Within DFT-r2SCAN, FeZn3 [Pm-3m] is found to have a largest site-resolved magnetic moment of 2.55 μ_B, a magnetic polarization J of 0.50 T, a magnitude of the spin polarization at the Fermi level of 26 % and a ferromagnetic stabilization energy relative to the lowest competing magnetic order of 39 meV per magnetic atom.

Within r²SCAN, with independent particles, MgMn6Ge6 [Cmmm] (gap: HSE06, wavelength: 365, period: 100, width: 30, height: 150) is found to have a n$_{film}$(365 nm) of 2.84 and a k (film, λ = 365 nm) of 2.57.

Within strained cells' levels (r²SCAN, without spin-orbit coupling), Cd4ZnSe5 [R3m] is found to have a CBM deformation potential E$_{def}$ of 4.5 eV.

Ni2Ga3 [P-3m1] was studied in DFT-r2SCAN, where its G equals 77 GPa and its Young's modulus E equals 196 GPa.

Within r²SCAN+rVV10, the (0001) surface of 1T-vanadium diselenide is found to have a workfunction of 5.40 eV. In experiments on VSe2 (P-3m1), the work function is 5 eV (film, 1 layer, 300 K, synchrotron photoemission).

alpha-molybdenum ditelluride was studied in rev-vdW-DF2, where its density equals 7.66 g/cc and its signed distance to the hull of all other phases (positive above) equals -77 meV per atom. In the lab, it shows a density of 7.7 g/cm³ (hexagonal, 298 K).

the Ru-Rh compound Ru$_4$Rh$_5$ [I4/mmm, tetragonal] was studied in DFT-r2SCAN, where its phonon-limited resistivity at room temperature along the most conductive direction (r2SCAN, with any spin-orbit correction) equals 11.98 μΩ·cm.

Ti$_4$N$_5$ (titanium nitride) [C2/m, monoclinic] was studied in DFT-r2SCAN, where its density equals 4.67 g/cc, its signed distance to the hull of all other phases (positive above) equals 28 meV per atom, its cohesive energy of the solid equals 6.48 eV atom⁻¹ and its N(E$_F$) equals 0.21 per eV per atom.

Within r²SCAN+rVV10, CuCd2AlSe2S2 [Cm] is found to have a formation enthalpy of -0.73 eV atom⁻¹.

Within r²SCAN+DMFT at 600 K with a fixed double counting, Co$_2$B (dicobalt boride) [I4/mcm, tetragonal] is found to have a sensitivity of the electrical resistivity to a factor-of-ten decrease in the assumed scattering rate of 46 %.

Within DFT-PBEsol, Hf3B3C [Cmcm] is found to have a formation enthalpy of -0.96 eV atom⁻¹.

Within HSE06 fit to orders, Monte Carlo, FeTiO$_3$ (iron(II) titanate) [P$\bar{1}$, triclinic] (transition: Néel) is found to have a T_N (HSE06, fit to magnetic configurations) of 38 K. In experiments on FeTiO3 (ilmenite, R-3), the Néel temperature is -215 °C.

The (100) surface of TiGeO$_4$ [I4$_1$md, tetragonal] was studied in DFT-r2SCAN, where its specific surface energy equals 0.73 J/m^2.

La3Ga5O12 [Ia-3d] (temperature: 300) was studied in Boltzmann equation in PET-MAD, on a structure that the potential relaxed and DFT didn't, where its Tr(κ$_L$)/3 at room temperature (BTE, ML interatomic potential) equals 6.83 W/(m K), its BTE-calculated κ$_{latt}$ in the direction of easiest heat flow at room temperature (ML interatomic potential) equals 6.83 W/(m K), its lattice contribution to the thermal conductivity at room temperature, minimized over direction (Boltzmann equation, ML interatomic potential) equals 6.83 W/(m K), its lattice thermal conductivity anisotropy ratio κ$_{max}$/κ$_{min}$ at room temperature (BTE, machine-learned potential) equals 1.00, its isotopically pure mean κ$_L$ at room temperature (MLIP, BTE) equals 6.84 W/(m K) and its average fractional linewidth Γ/ω at room temperature from the phonon BTE with an ML potential equals 1.93 %.

Within r²SCAN, quasi-harmonic to first order, Sc$_3$Ni$_4$Ge$_2$Si$_2$ [Immm, orthorhombic] is found to have a mean linear thermal expansion coefficient at room temperature from r2SCAN of 10.8 ppm/K, a r²SCAN mean coefficient of linear thermal expansion (CLTE) between 300 and 1000 K of 11.7 ppm/K, a thermodynamic Gruneisen parameter γ$_{th}$ at room temperature from the r2SCAN meta-GGA of 1.76 and a constant-volume thermal pressure coefficient at room temperature from the r2SCAN functional of 4.58 MPa/K.

Within r²SCAN, for the best-conducting or the mean polarisation, the Fe-Ga-Al compound FeGa$_2$Al$_6$ [P$\bar{1}$, triclinic] (wavelength: 555, thickness: 10) is found to have a first plasmon energy E$_p$ (best-conducting or mean polarisation) of 15.91 eV.